Computed values

crystal; symmetry; theory; remark; result; measured
Al₃Fe₂O₁₂Y₃ garnet; -; r²SCAN+U; -; calculated least direct gap 3.14 eV; -
Cs₂H₆IrLi; P3̄m1; r2SCAN; -; "calculated least direct gap 3.54 eV; calculated band gap with spin-orbit coupling 3.20 eV"; -
NaSrInCl6; P-31c; HSE06; -; "calculated least direct gap 4.95 eV; calculated band gap with spin-orbit coupling 4.94 eV"; -
K₃Pm₂Se₆Tb; C2/m; r²SCAN+rVV10; 4f levels left out; calculated least direct gap 2.61 eV; -
K2Tl2S3; C2/m; HSE06; -; "calculated least direct gap 1.23 eV; calculated band gap with spin-orbit coupling 1.03 eV; calculated least direct gap with spin-orbit coupling 1.24 eV"; -
KNa₃O₆Se₂; P3̄; r2SCAN; -; calculated least direct gap 4.87 eV; -
SnReF6; Fm-3m; HSE06; -; calculated least direct gap 4.17 eV; -
K2CO3; P63/mmc; HSE06; -; "calculated least direct gap 5.23 eV; calculated band gap with spin-orbit coupling 5.23 eV"; -
F₆MoRb; Immm; r²SCAN+U; -; calculated least direct gap 1.69 eV; -
IO₆PrSr; P3̄1c; HSE06; 4f levels left out; "calculated least direct gap 4.47 eV; calculated band gap with spin-orbit coupling 4.47 eV; calculated least direct gap with spin-orbit coupling 4.47 eV"; -
In2SnTe4; P-42m; r²SCAN+rVV10; -; "calculated least direct gap 0.94 eV; calculated band gap with spin-orbit coupling 0.00 eV"; -
CaCrFeLaO₆; Pc; r²SCAN+U; -; calculated least direct gap 0.94 eV; -
Ag2InGaTe4; I-4; HSE06; -; "calculated least direct gap 1.13 eV; calculated band gap with spin-orbit coupling 0.90 eV; calculated least direct gap with spin-orbit coupling 0.90 eV"; AgGa0.5In0.5Te2 (alloy, I-42d): band gap = 1.16 eV (film, 295 K, optical absorption edge), band gap = 1.14 eV (film, optical absorption)
C12H17N3O7; P-1; r²SCAN+rVV10; -; calculated least direct gap 2.52 eV; -
LTO CuLa₂O₄; -; HSE06; -; calculated least direct gap 3.48 eV; -
Cd₂O₆SbTm; R3; HSE06; 4f levels left out; "calculated least direct gap 3.47 eV; calculated band gap with spin-orbit coupling 3.46 eV; calculated least direct gap with spin-orbit coupling 3.46 eV"; -
CdPd(CN)6; Fm-3m; HSE06; -; "calculated least direct gap 5.97 eV; calculated band gap with spin-orbit coupling 5.79 eV"; -
As₂Cl₉Cs₂Rb; P3̄m1; HSE06; -; "calculated least direct gap 3.16 eV; calculated band gap with spin-orbit coupling 3.14 eV"; -
O₁₂Ti₃Y₄; P1̄; HSE06; -; "calculated least direct gap 4.57 eV; calculated band gap with spin-orbit coupling 4.47 eV"; -
C8H6CdCl2N4; Cmcm; HSE06; -; "calculated least direct gap 3.24 eV; calculated band gap with spin-orbit coupling 3.21 eV"; -
Br₄CsGeTl; I4mm; r²SCAN+rVV10; -; "calculated least direct gap 1.27 eV; calculated band gap with spin-orbit coupling 1.21 eV"; -
K3AgMnCl6; R-3c; r²SCAN+U+rVV10; -; calculated least direct gap 4.12 eV; -
CaCdCl₅Rb; C2/c; HSE06; -; "calculated least direct gap 5.53 eV; calculated band gap with spin-orbit coupling 5.52 eV"; -
KPbSb; P6₃mc; HSE06; -; "calculated least direct gap 0.83 eV; calculated band gap with spin-orbit coupling 0.26 eV; calculated least direct gap with spin-orbit coupling 0.29 eV"; -
C14H10F6N6; C2/c; HSE06; -; "calculated least direct gap 4.20 eV; calculated band gap with spin-orbit coupling 4.20 eV"; -
Eu3FeO6; Cmc21; HSE06; -; calculated least direct gap 3.22 eV; -
F₆KRb₂U; P2₁/c; HSE06; -; calculated least direct gap 1.59 eV; -
Li2SrNpSe4; P2/m; HSE06; -; calculated least direct gap 2.05 eV; -
Al₂O₄Sn; Ama2; GW (G0W0 from r²SCAN); -; "calculated least direct gap 5.92 eV; quasiparticle weight at valence top 0.80; quasiparticle weight at conduction bottom 0.83; calculated band gap with spin-orbit coupling 5.88 eV; calculated least direct gap with spin-orbit coupling 5.91 eV"; -
BaIn₂La₂S₇; Pbam; r2SCAN; -; calculated least direct gap 1.77 eV; -
AuMnO₆Pa; P4₂nm; HSE06; -; calculated least direct gap 1.13 eV; -
Ga2Se5; I4/m; HSE06; -; "calculated least direct gap 2.35 eV; calculated band gap with spin-orbit coupling 2.26 eV"; -